Simulation summary

Crystal  Symmetry  Case  measured  Functional  Remark  Volume [Å3/atom]
Al5NP3As  R3m  -  -  DFT (LDA)  -  18.3
Y6AlGaC2  Fm-3m  -  -  HSE12+SOC  -  23.0
Rb2TeO2F4  I4/m  -  -  r²SCAN+D3(BJ)  -  18.4
CsLuO₂  P6₃/mmc  -  -  DFT (PBEsol)  -  17.2
GeSiC  Imm2  +1.5% uniaxial strain along [100]  -  optB88-vdW  -  14.8
CaCu₄Zn₂  I4/mmm  -  -  r²SCAN+SOC  -  14.6
SrGaN  P4/nmm  -  -  DFT (r2SCAN)  -  18.7
Heusler MnCo₂Ge  -  at 2.5 GPa  -  DFT (PBEsol)  -  11.2
BaTiWO6  P312  -  -  DFT (PBEsol)  -  14.6
MgHg₂Zn₃S₆  P3m1  -  -  PET-MAD-S 1.6 (machine-learned potential)  -  22.2
Hf₅ZrO₆  P6̄  -  -  N12  -  12.1
monoclinic In₂Ge₂O₇  -  +1.5% biaxial strain in the (001) plane  unstrained In2Ge2O7 (C2/m): volume = 12.54 Å³/atom (diffraction)  GAM  -  13.8
CdHgSb₂As₂  Pm  -  -  PET-OMat-S (machine-learned potential)  doubtful: it relaxed to a cell whose proportions differ from the given one's by over 8%  29.0
TeS2  R-3m  -1% biaxial strain in the (0001) plane  -  rVV10  -  25.4
AuGaSiSe₄  I4̄  -  -  DFT (r2SCAN)  -  25.0
Cs₂MoOBr₅  I4mm  -3% biaxial strain in the (001) plane  -  DFT (PBEsol)  -  31.8
LiAgTa2O6  R3  -  -  B3LYP  -  12.0
Cs₃CuF₆  P1̄  at 6 GPa  -  DFT (r2SCAN)  -  18.1
MoSiGe  P3₂12  at 3 GPa  -  PET-OMat-S+D3(BJ) (machine-learned potential)  -  13.7
CaAg2SiTe4  I-42m  -  -  DFT (r2SCAN)  -  33.1
SnCdSeTe  P6₃mc  -  -  r²SCAN+rVV10  -  33.0
Pt4Au  C2/m  -  -  r²SCAN+SOC  -  15.7
Hg2Ge2Sb3As  C2  -  -  N12  -  29.8
α-O  C2/m  at 3 GPa  -  BLYP+D3  -  13.8